When ZnCo₂O₄ (P2/m, monoclinic) is calculated with r²SCAN, the ρ is 6.20 g/cm3, the formation energy ΔEcp relative to the most competing phases is 177 meV atom⁻¹ and the atomisation energy per atom is 4.51 eV atom⁻¹.
We ran AMSET without the carriers' screening of phonons (r2SCAN's bands fitted to HSE06's, with spin-orbit coupling) on SbAsTe₃ (R3m, rhombohedral) (temperature: 600, bands: hse06, carriers: holes, doping: 19) and found that its hole POP scattering rate at 600 K (undoped crystal) is 42.0 per ps and its AMSET thermopower at 600 K for 10¹⁹ cm⁻³ hole doping is 222 uV/K.
We ran r²SCAN on BaLaNbVO₆ (I4̄, tetragonal) and found that its ρ is 6.56 g/cm3 and its atomisation energy per atom is 6.59 eV atom⁻¹.
When La₂TaVO₈ (Cm, monoclinic) is calculated with r²SCAN, the formation energy is -3.31 eV atom⁻¹.
We ran linear response in r2SCAN on orthorhombic RuB₂ (spin-orbit: if heavy) and found that its electron-phonon coupling constant λ is 0.39. Experimentally, RuB2 (Pmmn) has an electron–phonon coupling constant of 0.37 (polycrystal, by McMillan's formula, McMillan formula).
When V₃Ru₅CuGe (R3̄m, rhombohedral) is calculated with r²SCAN, the average volume per atom is 13.2 A^3/atom.
When Lu3SiSe2 (Immm) (spin-orbit: if heavy) is calculated with Ziman's formula (on r2SCAN's electron-phonon coupling, with PBEsol's spin-orbit correction), the phonon-limited TCR at 300 K (r2SCAN, including any SOC correction) is 0.359 % per K.
When orthorhombic SrCuO₂ is calculated with r2SCAN+U, the theoretical Kane parameter Ep for the transition across the lowest direct bandgap is 0.00 eV, the theoretical absorption onset relative to the band gap is 0.06 eV, the birefringence value (Δn) at λ = 589 nm is 1.249 and the n at 589 nm is 2.68.
When K₂GeH₂ (P1̄, triclinic) is calculated with r²SCAN, the ρ is 1.68 g/cm3, the formation energy ΔEcp relative to the most competing phases is 129 meV atom⁻¹, the atomisation energy per atom is 2.18 eV atom⁻¹ and the DOS(EF) is 0.26 per eV per atom.
We ran r²SCAN on Ca3Ti2O7 (Cmc21) and found that its optical dielectric constant is 4.87, its frequency of the lowest Γ-point optical mode is 109 cm-1, its highest optical phonon frequency for q → 0 including the nonanalytic term is 805 cm-1 and its average frequency ω_avg of the polar lattice vibrations is 149 cm-1.
When CsGa₃Se₅ (P2₁/c, monoclinic) is calculated with HSE, the theoretical min. direct gap is 3.03 eV.
When the (011) surface of HgCl₂ (Pnnm, orthorhombic) is calculated with r²SCAN, the specific surface energy is 0.06 J m-2.
We ran r2SCAN+rVV10 on TlCuHfTe₃ (P2₁/m, monoclinic) and found that its magnetic moment per atom is 0.00 μ_B/atom.
When Mg₃V₂O₉H₂ (P3̄m1, trigonal) (temperature: 300) is calculated with Boltzmann equation in PET-MAD, on a structure that the potential relaxed and DFT didn't, the mean frequency-normalised phonon linewidth at 300 K from MLIP-based Boltzmann transport is 8.28 %.
We ran r2SCAN+U on Lu2BiGa3Mo2O12 (I41/acd) and found that its ρ is 7.77 g/cm3 and its formation energy ΔEcp relative to the most competing phases is 24 meV atom⁻¹.
We ran r2SCANh on ZnTa2O6 (R3) and found that its theoretical min. direct gap is 4.82 eV, its theoretical energy gap including spin-orbit interaction is 4.64 eV, its ρ is 8.02 g/cm3 and its formation energy ΔEcp relative to the most competing phases is 46 meV atom⁻¹. In the lab, ZnTa2O6 (Pbcn) shows a band gap of 4.36 eV.